DFT results

Formula & Symmetry & System & Functional & Result & experimental value \\
\hline
rhombohedral Y₂SiTe & R3̄m, #166 & - & hybrid DFT (HSE06) & calculated density 5.07 g/cm3; energy above the lowest-energy combination of other phases 16 meV atom⁻¹ & - \\
(101̄2) hexagonal YHf₃N₄ surface & P6₃/mmc, #194 & - & DFT (r2SCAN) & work function 2.73 eV & - \\
rhombohedral Sr₃Sc₄O₉ & R3, #146 & - & DFT (r2SCAN) & r2SCAN electronic dielectric constant 4.01 & - \\
Sr6Mg23 & Fm-3m & - & DFT (r2SCAN) & atomic volume 28.5 A^3/atom & volume = 28.60 Å³/atom (diffraction) \\
hexagonal Ba₃(BO₃)P & P6₃/mmc, #194 & - & r2SCAN+rVV10 & lattice thermal conductivity along the most conductive direction at 300 K (BTE, r2SCAN) 2.15 W m⁻¹ K⁻¹ & - \\
monoclinic CuAuIn₂Te₂Se₂ & C2, #5 & - & r2SCAN+rVV10 & calculated density 6.61 g/cm3; energy above the lowest-energy combination of other phases 69 meV atom⁻¹; E_coh 3.30 eV atom⁻¹ & - \\
monoclinic zinc tungstate & - & - & DFT (r2SCAN) & net magnetic moment μ 0.00 μB/atom & - \\
orthorhombic Ti₄V₃Mn₅ & Amm2, #38 & - & DFT (r2SCAN) & calculated density 6.04 g/cm3; energy above the lowest-energy combination of other phases 24 meV atom⁻¹; E_coh 4.21 eV atom⁻¹; density of states at the Fermi level 0.48 per eV per atom & - \\
Mg2Ga2Se2S3 & P1 & - & r2SCAN with the gap of HSE06, with independent particles & film extinction coefficient at 532 nm 0.00; Re(ñ) of the film at 532 nm 2.40 & - \\
scheelite calcium tungsten oxide & - & temperature: 300, mass of: Ca, mass: 87.6 & Boltzmann equation in r2SCAN, with Ca's mass set to 87.6 & coherence fraction κC/(κP + κC) at 300 K from r2SCAN BTE calculations with one element's mass modified 11.44 %; relative weight of four-phonon processes in the scattering of heat-conducting phonons at 300 K after changing the mass of one atomic species (r2SCAN Boltzmann transport) 4.8 %; mean free path Λ50 at which the normalized cumulative κ_lat reaches 0.5 (r²SCAN BTE, one element's mass modified, T = 300 K) 8.5 nm; κph,a (300 K, r2SCAN BTE, modified mass for one atomic species) 2.85 W m⁻¹ K⁻¹; κl,b (300 K, BTE, r2SCAN, mass substitution on one element) 2.85 W m⁻¹ K⁻¹; phonon thermal conductivity in the c direction at 300 K from the BTE with r2SCAN force constants and one element assigned a different mass 2.72 W m⁻¹ K⁻¹ & - \\
tetragonal hafnium silicon telluride & P4/nmm, #129 & - & r2SCAN+rVV10 & atomic volume 22.1 A^3/atom & volume = 21.84 Å³/atom (diffraction) \\
trigonal RaCa₂O₃ & P3̄m1, #164 & temperature: 300, mass of: Ra, mass: 137.3 & Boltzmann equation in r2SCAN, with Ra's mass set to 137.3 & coherence fraction κC/(κP + κC) at 300 K from r2SCAN BTE calculations with one element's mass modified 10.26 %; relative weight of four-phonon processes in the scattering of heat-conducting phonons at 300 K after changing the mass of one atomic species (r2SCAN Boltzmann transport) 10.9 %; mean free path Λ50 at which the normalized cumulative κ_lat reaches 0.5 (r²SCAN BTE, one element's mass modified, T = 300 K) 7.5 nm; κph,a (300 K, r2SCAN BTE, modified mass for one atomic species) 3.30 W m⁻¹ K⁻¹; κl,b (300 K, BTE, r2SCAN, mass substitution on one element) 3.30 W m⁻¹ K⁻¹; phonon thermal conductivity in the c direction at 300 K from the BTE with r2SCAN force constants and one element assigned a different mass 2.63 W m⁻¹ K⁻¹ & - \\
Ta3Te2 & R32 & - & DFT (r2SCAN) & heat of formation 0.60 eV atom⁻¹ & - \\
monoclinic CuNbO₃ & C2/m, #12 & gap: HSE06, wavelength: 589, thickness: 500 & DFT (r2SCAN) & computed Kane parameter Ep for the transition across the lowest direct bandgap 0.04 eV & - \\
cubic MoZn₃ & Pm3̄m, #221 & - & DFT (r2SCAN) & heat of formation -0.08 eV atom⁻¹ & - \\
orthorhombic HgCd₂Se₂S & Cmc2₁, #36 & - & HSE06+D3 & atomic volume 26.8 A^3/atom & - \\